Simulation summary

formula  space group  case  theory  formation energy [eV/atom]  lab value
quadruple perovskite LaCu$_3$Cr$_4$O$_{12}$  -  -  r2SCAN+U  -2.02  -
KMgBi  P4/nmm, tetragonal  -  DFT (PBE)  -0.49  -
Al(HF$_2$)F$_2$  C2/m, monoclinic  -  DFT (r2SCAN)  -3.10  -
NaBa$_2$RhO$_6$  Imm2, orthorhombic  -  DFT (r2SCAN)  -1.80  -
Cs3VO(CO3)(O2)2  Cm  -  DFT (r2SCAN)  -1.81  -
SrBeGe  P4/nmm, tetragonal  -  DFT (r2SCAN)  -0.38  -
NiPt$_5$Be  P4/mmm, tetragonal  -  DFT (r2SCAN)  -0.21  -
K$_2$Mn$_3$S$_4$  P2/c, monoclinic  -  DFT (r2SCAN)  -1.30  -
KHCO$_2$  Cmcm, orthorhombic  -  DFT (r2SCAN)  -1.38  formation enthalpy -679.7 kJ/mol (298.15 K, critically evaluated thermochemical data)
MgGaAlH$_8$  P2, monoclinic  -  r2SCAN+rVV10  -0.04  -
monoclinic LaOsIrB2  C2/c, No. 15  -  DFT (r2SCAN)  -0.72  -
YRu2  P63/mmc  no spin  DFT (r2SCAN)  -0.31  -
La$_2$MnGeO$_6$  Fm$\bar{3}$m, cubic  -  r2SCAN+U  -2.89  -
MgSb$_2$O$_6$  P4$_2$/mnm, tetragonal  -  DFT (r2SCAN)  -1.95  formation enthalpy -1743 kJ/mol, or -2.007 eV/atom (bystromite (tetragonal), powder, 298.15 K, high-temperature oxide melt solution calorimetry)
Rb$_3$Co$_2$O$_5$  Pm, monoclinic  -  r2SCAN+U  -1.38  -
TiPtAl$_2$  Cmcm, orthorhombic  -  DFT (r2SCAN)  -0.82  -